First-principles data

[BLYP] RbKIn2PbSn (Imm2): cell volume per atom = 40 Å³ per atom
[Tersoff (force field)] zinc-blende GaAs (F-43m), -1% biaxial strain in the (110) plane: cell volume per atom = 22 Å³ per atom; vs lab value: unstrained GaAs (F-43m): volume 22.59 Å³/atom (diffraction)
[TM] WO3 (P-421m), -0.75% biaxial strain in the (100) plane: cell volume per atom = 14 Å³ per atom; vs lab value: unstrained WO3 (P21/c): volume 13.22 Å³/atom (diffraction)
[WC] tetragonal AlGa2Ge (P4/mmm, tetragonal): cell volume per atom = 18 Å³ per atom
[HSE06] tetragonal In3AuSb4 (I-42m, tetragonal): cell volume per atom = 34 Å³ per atom
[r2SCAN] Ta2O5 (Pmmn): cell volume per atom = 14 Å³ per atom; vs lab value: Ta2O5 (Pmmm): volume 12.73 Å³/atom (diffraction)
[r2SCAN] Pd4Au (Fmmm): cell volume per atom = 15 Å³ per atom
[PET-OMat-S (machine-learned potential)] rhombohedral BaAu (R-3m, rhombohedral): cell volume per atom = 41 Å³ per atom; vs lab value: BaAu (Pnma): volume 32.83 Å³/atom (diffraction)
[BEEF-vdW] tetragonal SrYSi (I4/mmm, tetragonal): cell volume per atom = 30 Å³ per atom
[PBEsol] LaSbO3 (R3m): cell volume per atom = 20 Å³ per atom
[PBEsol] monoclinic Zn2Ge2PAs3 (C2, monoclinic): cell volume per atom = 22 Å³ per atom
[SevenNet-l3i5 (machine-learned potential)] SrBi2HfO6 (R3), at 3 GPa: cell volume per atom = 16 Å³ per atom